First-principles data

According to LDA, the (101̄0) surface plane of SnGe in P6₃/mmc, no. 194 (17.8 Å film) (remark: doubtful) has a density of states within about 0.2 eV of the Fermi energy of 0.451 states/eV per atom. At the PBE+D3(BJ) level, Bi₂Te₃ (bismuth(III) telluride) in R3̄m, no. 166 shows a V/N of 34 Å^3/atom. In the lab, it shows a volume of 33.95 Å³/atom (diffraction). According to PBE, h-MgO in P63/mmc has an a-axis lattice constant of 3.517 Å and a lattice constant c of 4.230 Å. According to PBE, Al₂InGaP₃As in Cm, no. 8 has a density of 3.697 g cm⁻³, a mean nearest-neighbour distance of 2.413 Å, an a-axis lattice constant of 13.30 Å, a cell parameter along the b axis of 4.014 Å, a lattice constant c of 6.938 Å and a β (conventional cell) of 99.88 deg. At the PBE level, the (110) surface plane of CsCl-type YCu (14.8 Å film) shows a specific surface energy of 1.1 J/m2. According to HSE06@PBE, a sheet of Ge2SSe in P21/m (1 layer) has an electron affinity (EA) of 3.0 eV. According to HSE06, the (11-20) surface of Nb3VC2 in P3m1 (7.7 Å film) has a workfunction of 3.3 eV. According to PBE, a neutral Si-site vacancy (next to 3 Ge, 2 Si and 5 W) in W₂GeSi₃ in Amm2, no. 38 (36-atom cell) has a density of states within about 0.4 eV of the Fermi energy of 0.296 states/eV per atom.